Computed values

r2SCAN gives Cs20Li2Cu8TiNb8MoTe40 (C2) an incompressibility of 13 GPa.

r2SCAN predicts that zircon-type thorium silicate has an atomic volume of 13 Å^3/atom. As measured, ThSiO4 (I41/amd) has a volume of 13.39 Å³/atom (diffraction).

r2SCAN+rVV10 gives the (10-11) surface of CaPbS2 (R-3m) a surface formation energy of 0.6 J/m^2.

HSE06 gives inverse spinel nickel gallate (P4_122) an atomic volume of 10 Å^3/atom.

r2SCAN gives Ni2RuRe3O12 (Cmmm) a magnetization M of 0.2 μB/atom.

r2SCAN gives LaPd5Te2 (I4/mmm) an atomic volume of 21 Å^3/atom.

r2SCAN+U, scaled to measurement gives MgBe2(PO4)2 (P-3) a r²SCAN+U emission energy E_em of Mn²⁺ of 2.12 eV.

r2SCAN+rVV10 predicts that the (10-14) surface of BaHf(BO3)2 (R-3) (atoms: as cut) has an E_vac − E_VBM (semilocal DFT) of 6.86 eV and an E_vac − E_CBM (semilocal DFT) of 1.48 eV.

r2SCAN predicts that Ba5Sc2Nb14O23F2 (I4/mmm) has an average surface energy γ_avg of the Wulff particle of 0.65 J/m^2, a Wulff area ratio A_{hkl}/A_total for the dominant form of 67 %, a flatness of the minimum-surface-energy crystal shape of 4.1, an equilibrium crystal shape (ECS) elongation of 1, an ECS sphericity of 0.64 and an energy of formation of a 5 nm nanocrystal of -2.709 eV atom⁻¹.

HSE06 predicts that SbSBr (Pnma) has a calculated E_gap of 2.4 eV. In experiments on it, the band gap is 2.2 eV.

r2SCAN+D4 gives Bi4Se (R-3m) a heat of formation of -0.1 eV atom⁻¹.

HSE06 gives Ba4PbMo5O10F20 (P1) a calculated fundamental gap including spin–orbit effects of 4.71 eV.

HSE06+D3 predicts that Ag2SiTe2Se (Cmc21) has a calculated E_gap of 1.3 eV.

HSE06 predicts that a V_{O}× center in TaO(AsO4) (P4/n) has a total magnetic moment change ΔM upon vacancy formation of 0.00 μB.

r2SCAN gives TmAgSe2 (Pnma) (remark: 4f moments left out) a magnetization M of 0.0 μB/atom.

r2SCAN gives V4WC4 (P2_1/c) an atomic volume of 10 Å^3/atom.